Simulation summary

DFT (PBEsol) predicts that AgTi in R-3m has a cell volume per atom of 16.5 Å3/atom. Measurements on AgTi (P4/mmm) find a volume of 17.17 Å³/atom (diffraction).
r2SCAN meta-GGA predicts that SnAuCu in I4/mmm ((001) plane strained biaxially by +3%) has a cell volume per atom of 18.6 Å3/atom.
r²SCAN+rVV10 predicts that PdCr2Te6 in P-31m (uniaxial strain ∥ [11-20]: -0.5%) has a cell volume per atom of 25.9 Å3/atom.
r2SCAN meta-GGA gives MoPd2Ag in P4/mmm (at 16 GPa) a cell volume per atom of 14.8 Å3/atom.
PET-OMat-S (machine-learned potential) predicts that Bi2Lu2Cs2S in I4/mmm (uniaxial strain ∥ [100]: +1.6%) has a cell volume per atom of 39.0 Å3/atom.
BLYP gives YIrF6 in R-3 a cell volume per atom of 18.4 Å3/atom.
HSE06 hybrid DFT predicts that GaCuMg2Se4 in I-4 (at 4 GPa) has a cell volume per atom of 22.7 Å3/atom.
DFT (PBEsol) predicts that In3Gd3Si in Imm2 has a cell volume per atom of 25.3 Å3/atom.
DFT (PBEsol) gives Al2Pt4MnCr in P4/mmm (remark: not the ground state) a cell volume per atom of 14.2 Å3/atom.
r2SCAN meta-GGA predicts that Al2CuAgS4 in I-42m has a cell volume per atom of 19.6 Å3/atom.
SevenNet-0 (machine-learned potential) gives Al2CrNb3C2 in P3m1 a cell volume per atom of 13.9 Å3/atom.
PET-OMat-S (machine-learned potential) predicts that Hf3TaC2N2 in R-3m has a cell volume per atom of 11.8 Å3/atom.
TPSS predicts that Al5NAs2Sb2 in Cm (at 2 GPa) has a cell volume per atom of 22.5 Å3/atom.
r2SCAN meta-GGA gives Zr2SiC in P6_3/mmc a cell volume per atom of 16.2 Å3/atom.
DFT (PBEsol) predicts that AlCu3Nb in Cmcm (uniaxial strain ∥ [001]: +1.5%) has a cell volume per atom of 13.3 Å3/atom.
PET-MAD-S 1.6 (machine-learned potential) predicts that Ag2MgSiS2Se2 in C2 has a cell volume per atom of 23.3 Å3/atom.
DFT (PBEsol) gives cubic perovskite TlNiF3 in Pm-3m a cell volume per atom of 13.3 Å3/atom.
HISS predicts that CoFe in Pnma has a cell volume per atom of 12.4 Å3/atom. When CoFe (Pm-3m) is measured, the volume is 11.66 Å³/atom (diffraction).
r²SCAN+D3(BJ) predicts that LiO2Br in P4_2/ncm ((001) plane strained biaxially by -2.4%) has a cell volume per atom of 13.7 Å3/atom.
PET-MAD-S 1.6+D3(BJ) (machine-learned potential) gives SnHf4S3Se7 in P3m1 a cell volume per atom of 24.4 Å3/atom.
rev-vdW-DF2 predicts that VCu2Te3 in P2_1/m has a cell volume per atom of 23.3 Å3/atom.
DFT (PBEsol) predicts that GaCoRuTa in F-43m has a cell volume per atom of 13.7 Å3/atom.
r2SCAN meta-GGA gives V3TiC3 in R3m ((0001) plane strained biaxially by +1.5%) a cell volume per atom of 10.4 Å3/atom.
HSE06+D3 gives C2H4O2SSe in Pc (uniaxial strain ∥ [010]: -3%) a cell volume per atom of 11.8 Å3/atom. When unstrained C2H4O2SSe (Pc) is measured, the volume is 11.87 Å³/atom (173 K, diffraction).